DFT results

| compound | space group | system | method | remark | result | expt. |
|---|---|---|---|---|---|---|
| SnCuNiCo | #11 | - | PBE | - | magnetization M 0.32 μB per atom | - |
| KBeSb | P63/mmc | - | PBEsol | - | cell volume per atom 27.1 A^3/atom | - |
| ordered AlSb₀.₂₅As₀.₇₅ | #215 | - | PBEsol+D3(BJ) | doubtful | static εr 12.2 | - |
| ordered Hf₀.₅Zr₀.₅O₂ | #4 | +0.8% biaxial strain in the (100) plane | PBE | - | longest Hf–neighbour distance in the first coordination sphere 2.291 Å; ε⊥ (normal to the (100) plane) -0.586 % | - |
| AgInO | #67 | - | PBEsol | - | cell volume per atom 18.3 A^3/atom | - |
| Ga₂LuScO₆ | #164 | - | PBE | - | cell volume per atom 11.8 A^3/atom | - |
| ordered Ge₀.₆₂₅Si₀.₃₇₅ | #156 | +1.5% biaxial strain in the (0001) plane | PBE | - | cell volume per atom 22.9 A^3/atom | - |
| corundum (aluminum oxide) | - | -3.6% biaxial strain in the (0001) plane | LDA | - | electron effective mass 0.42 m0 | - |
| hexagonal close-packed osmium | - | +0.75% biaxial strain in the (0001) plane | PBEsol | - | wavenumber of the lowest-lying optical phonon at the Brillouin zone centre (negative if imaginary) 167.4 cm-1 | - |
| NbTiCrN₃ | #164 | +1.2% uniaxial strain along [0001] | PBEsol | - | length of lattice vector a 2.996 Å; cell parameter along the c axis 14.59 Å; ρ_calc 6.874 g/cc; average nearest-neighbor distance ⟨dNN⟩ 2.099 Å; shortest bond length from N to its first coordination sphere 2.055 Å; longest N–neighbour distance in the first coordination sphere 2.181 Å | - |
| ZnCdSSe | #156 | - | WC | - | theoretical band gap Eg 0.60 eV | Cd0.5Zn0.5S0.5Se0.5 (wurtzite, P63mc): band gap = 2.43 eV (film, 300 K, optical transmission) |
| Ga₃Sb₂N | #9 | - | r²SCAN | doubtful | density of states N(E) averaged over approximately EF ± 0.4 eV 0.041 states/eV per atom | - |
| WSi2 | P6422 | on the lattice of TaSi2 | PET-OMat-S (machine-learned potential) | - | elastic tensor component C44 110.6 GPa | - |
| SnBi2Te4 | - | sheet | HSE06@PBE | - | ionization potential 5.11 eV | - |
| NaLiSiH6 | F-43m | - | PBE | - | E_form -0.08 eV atom⁻¹ | - |
| ordered Si₀.₅Ge₀.₅ | #164 | - | PBE | - | wavenumber of the lowest-lying optical phonon at the Brillouin zone centre (negative if imaginary) 74.77 cm-1 | - |
| HfGeO₄ (hafnium germanate) | #109 | - | MACE-MPA-0 (machine-learned potential) | - | cell volume per atom 11.2 A^3/atom | HfGeO4 (I41/a): volume = 10.34 Å³/atom (diffraction) |
| Ga₂YLaO₆ | #155 | at 10 GPa | MACE-MPA-0 (machine-learned potential) | - | cell volume per atom 11.2 A^3/atom | - |
| B1 chromium monocarbide | - | - | PBE | - | Debye temperature from elastic constants 690.0 K | - |
| OsSi (osmium monosilicide) | #194 | started as NiAs type | r²SCAN | doubtful: it includes the strain energy of another functional's geometry | ΔE relative to P213 327.8 meV atom⁻¹ | - |
| θ-CuGa2 | P4/mmm | +4.5% biaxial strain in the (001) plane | LDA | - | wavenumber of the lowest-lying optical phonon at the Brillouin zone centre (negative if imaginary) 72.28 cm-1 | - |
| CuInSn2O6 | Pmm2 | +2.4% uniaxial strain along [001], other dimensions held | PBEsol | - | average nearest-neighbor distance ⟨dNN⟩ 2.009 Å; shortest bond length from Sn to its first coordination sphere 1.963 Å; longest Sn–neighbour distance in the first coordination sphere 2.107 Å | - |
| SnNb₂Pb₃O₉ | #8 | on the lattice of Pb3Ti2SnO9 | PBEsol | - | density of states N(E) averaged over approximately EF ± 0.4 eV 0.342 states/eV per atom | - |
| GaY₂SbN₄ | #156 | at 3 GPa | PBE | - | length of lattice vector a 3.839 Å; cell parameter along the c axis 10.12 Å; ρ_calc 5.469 g/cc; average nearest-neighbor distance ⟨dNN⟩ 2.136 Å; average of the 4 shortest interatomic distances from the Sb site 2.197 Å | - |
| SnCaO₂S | #123 | at 3 GPa | PBEsol | - | cell volume per atom 15.9 A^3/atom | - |
| HgCd3S4 | P3m1 | - | PBE | - | mh* (harmonic average over directions) 0.219 m0 | - |
| ordered Ge₀.₃₇₅Si₀.₆₂₅ | #8 | - | Tersoff (force field) | - | wavenumber of the lowest-lying optical phonon at the Brillouin zone centre (negative if imaginary) 136.1 cm-1 | - |
| Nb3Ag | Pm-3m | - | PET-OMat-S (machine-learned potential) | - | wavenumber of the lowest-lying optical phonon at the Brillouin zone centre (negative if imaginary) 136.1 cm-1 | - |
| Mg₂OS | #187 | at 10 GPa | PBEsol | - | length of lattice vector a 3.190 Å; cell parameter along the c axis 5.627 Å; ρ_calc 3.238 g/cc; average nearest-neighbor distance ⟨dNN⟩ 2.275 Å; average of the 8 shortest interatomic distances from the Mg site 2.444 Å | - |
| ordered GaSe₀.₅S₀.₅ | - | 2D form | PET-MAD-S 1.6 (machine-learned potential) | - | E_form -0.72 eV atom⁻¹ | - |
| rhombohedral germanium telluride | - | +1.6% biaxial strain in the (11-20) plane | PBEsol | - | theoretical minimum direct band gap 0.617 eV | - |
| W₃Nb | #65 | - | SevenNet-0 (machine-learned potential) | - | wavenumber of the lowest-lying optical phonon at the Brillouin zone centre (negative if imaginary) 53.38 cm-1 | - |